First-principles data

According to DFT (PBE), CsLiSO4 [P63] has a static permittivity of 6.

According to DFT (PBE), ZrSi2N4 [I-42d] has a static permittivity of 22.

According to DFT (PBEsol), AlSb has a static permittivity of 13. As measured, it has a static permittivity of 11.2.

At the DFT (PBE) level, InHF2 [P4/mmm] (remark: doubtful) shows a static permittivity of 25.

At the DFT (PBEsol) level, SrLaScO4 [I4mm] (on the lattice of SrLaAlO4) shows a static permittivity of 24.

According to DFT (PBEsol), GaAl2BN4 [Pmm2] has a static permittivity of 12.

At the DFT-LDA level, BaFCl [F-43m] shows a static permittivity of 12.

According to DFT (PBE), phenacite-type Ge3N4 (+1.6% uniaxial strain along [0001]) has a static permittivity of 10. Measurements on Ge3N4 (phase not stated) find a static permittivity of 6.5 (film).

According to DFT (PBE), 3C-AlN has a static permittivity of 9. In the lab, AlN (F-43m) shows a static permittivity of 8.07 (film, from the ellipsometric dielectric function).

At the DFT (PBEsol) level, InGaMgO4 [R3m] shows a static permittivity of 10.

At the DFT (PBEsol) level, anatase TiO2 [I41/amd] (at 9 GPa) shows a static permittivity of 42. In experiments on TiO2 (anatase, I41/amd) at ambient pressure, the static permittivity is 31 (average over directions).

According to DFT (PBE), t-ZrO2 has a static permittivity of 92. When ZrO2 (P42/nmc) is measured, the static permittivity is 26 (tetragonal, ceramic, 298 K, at 100 kHz).

At the DFT (PBE) level, Pb2InNbO6 [Amm2] shows a static permittivity of 31.

At the DFT (PBEsol) level, elpasolite Cs2LiLaCl6 [Fm-3m] (+1.5% shear strain between [001] and [110]) shows a static permittivity of 11.

At the DFT (PBE) level, MgS [P3m1] (+2% biaxial strain in the (0001) plane) shows a static permittivity of 7. Measurements on unstrained MgS (rock salt, Fm-3m) find a static permittivity of 11.

According to DFT (PBE), wurtzite SiC (+1% uniaxial strain along [0001]) has a static permittivity of 11. In experiments on unstrained SiC (phase not stated), the static permittivity is 9.72 (single crystal, infrared Lorentz oscillator parameter).